Within r2SCAN, cubic C1 Gd1 Rh3 (space group No. 221) is found to have a net moment of 1.4 μB per atom. In experiments on C1 Gd1 Rh3 (Pm-3m), the saturation moment per atom is 1.368 μB (cubic perovskite, ceramic, 2 K, isothermal magnetisation).

orthorhombic Co1 Pt1 Rh1 W1 (space group No. 28) (superlattice, 2/2 stacking) was studied in PBEsol, where its net moment equals 0.2 μB per atom.

Within MS1, trigonal S1 Se1 V1 (space group No. 164) (superlattice, 4/4 stacking) is found to have a net moment of 0.3 μB per atom.

Within HSE06, tetragonal Ag1 Ce1 O1 S1 (space group No. 129) is found to have a net moment of 0.2 μB per atom.

Within PBEsol+SOC, tetragonal Bi1 Te1 U1 (space group No. 129) is found to have a net moment of 0.7 μB per atom. Experiment gives it a saturation moment per atom of 0.7333 μB (single crystal, along c, 2 K, VSM magnetisation against field).

Within optPBE-vdW, cubic Cd1 Fe3 (space group No. 223) is found to have a net moment of 1.8 μB per atom.

MgMnSe2 (space group P4/mmm) (3 + 3 superlattice) was studied in MVS (remark: not the ground state), where its net moment equals 1.2 μB per atom.

Within BEEF-vdW, MoIr2Co (space group Ama2) is found to have a net moment of 0.2 μB per atom.

Within r2SCAN, tetragonal Fe1 Nb2 (space group No. 139) is found to have a net moment of 0.3 μB per atom.

rhombohedral Co1 Mn1 Ni1 Pd1 (space group No. 160) (superlattice, 1/1 stacking) was studied in vdW-DF-cx (remark: doubtful), where its net moment equals 0.2 μB per atom.

Within r2SCAN, orthorhombic Cr1 Fe1 Pt2 (space group No. 25) (remark: not the ground state) is found to have a net moment of 1.9 μB per atom.

SnMoO4 (space group I41md) was studied in revTPSS, where its net moment equals 0.3 μB per atom.

monoclinic Cl2 Eu2 F1 H1 (space group No. 11) (superlattice, 2/2 stacking) was studied in HSE06, where its net moment equals 2.3 μB per atom.

tetragonal Fe2 Ni2 Ta1 Zn1 (space group No. 115) (superlattice, 2/2 stacking) was studied in LDA, where its net moment equals 0.1 μB per atom.

Within r2SCAN, trigonal Mn1 O2 Se2 Sr2 Zn1 (space group No. 156) is found to have a net moment of 0.6 μB per atom.

Co8N (space group Fm-3m) was studied in SOGGA, where its net moment equals 1.2 μB per atom.